When chalcopyrite AgInSe2 (space group I-42d) is calculated with the RPA on a second structure type (on r2SCAN's orbitals), the RPA relative energy of the α-NaFeO<sub>2</sub>-type phase is 55 meV per atom and the abs(ΔE<sub>RPA</sub>) relative to the alpha-NaFeO<sub>2</sub>-type phase is 55 meV per atom.
We ran r²SCAN on Ta<sub>3</sub>GaC (space group Cmcm, No. 63) and found that its modulus of rigidity (G) is 105 GPa and its Young's modulus (Y) is 274 GPa.
When Co<sub>2</sub>Ga (space group Cmcm, No. 63) (double counting: fixed, bands: pbesol, kelvin: 600) is calculated with PBEsol+DMFT at 600 K with a fixed double counting, paramagnetic, the charge gap of the paramagnetic DMFT solution is 0.0 eV, the correlation-induced mass enhancement calculated with DMFT is 2.54, the DMFT Sommerfeld coefficient C<sub>el</sub>/T per formula unit is 55.5 mJ/(mol K²), the largest dynamically screened local magnetic moment along a single axis in the paramagnetic phase (DMFT) is 0.99 μ_B and the largest DMFT instantaneous on-site magnetic moment (z component) is 1.63 μ_B.
When Fe<sub>13</sub>Si<sub>3</sub> (space group Pm-3m, No. 221) is calculated with r²SCAN, the net magnetic moment μ is 1.9 μB/atom.
When Sc<sub>4</sub>Ir<sub>7</sub>Si<sub>6</sub> (space group Im-3m, No. 229) is calculated with r²SCAN, the cell volume per atom is 15 Å³ per atom.
We ran HSE06 on SiAs (space group R3m) and found that its theoretical min. direct gap is 2.58 eV. In experiments on SiAs (C2/m), the band gap is 1.45 eV (powder, diffuse reflectance).
We ran HSE06 on gehlenite (C2AS) and found that its theoretical bandgap is 6.1 eV. In the lab, Ca2Al2SiO7 (P-421m) shows an optical gap of 5.74 eV (tetragonal, powder, host absorption edge, undoped, diffuse reflectance).
We ran r²SCAN on the (20-21) surface of Au2ZnGa2 (space group P63/mmc) and found that its electron work function is 4.3 eV.
When titanium oxyfluoride (space group P4/mmm, No. 123) is calculated with r²SCAN, the density ρ is 3.03 g/cm³, the energy above the convex hull of competing phases is 109 meV per atom and the cohesive energy is 5.78 eV per atom. In experiments on TiOF2 (cubic, Pm-3m), the density is 3.09 g/cm³ (X-ray diffraction).
When AgSb<sub>4</sub>Se<sub>7</sub> (space group P-3m1, No. 164) is calculated with r2SCAN+rVV10, the cell volume per atom is 26 Å³ per atom.
We ran r2SCAN+rVV10 on LiYAsH (space group P4/nmm, No. 129) and found that its modulus of rigidity (G) is 52 GPa and its Young's modulus (Y) is 126 GPa.
When Pr<sub>2</sub>NiRhO<sub>6</sub> (space group P2<sub>1</sub>/c, No. 14) is calculated with r2SCAN+U (remark: 4f moments left out), the maximum atomic magnetic moment μ<sub>max</sub> is 1.65 μ_B, the volume magnetization μ<sub>0M</sub> is 0.00 T and the energy change from FM to the most stable non-FM ordering is -6 meV per magnetic atom.
We ran r²SCAN on MnGaAl (space group Amm2, No. 38) and found that its modulus of rigidity (G) is 66 GPa and its Young's modulus (Y) is 159 GPa.
We ran r²SCAN on Gd5Pb3 (space group P63/mcm) and found that its heat of formation is -0.7 eV per atom.
We ran r²SCAN on a (010)-oriented Sr<sub>2</sub>Al<sub>3</sub>Si surface (space group Pmm2, No. 25) and found that its electron work function is 2.9 eV.
We ran HSE06 on Pb<sub>3</sub>SiTe<sub>4</sub> (space group Pm-3m, No. 221) and found that its theoretical min. direct gap is 0.45 eV.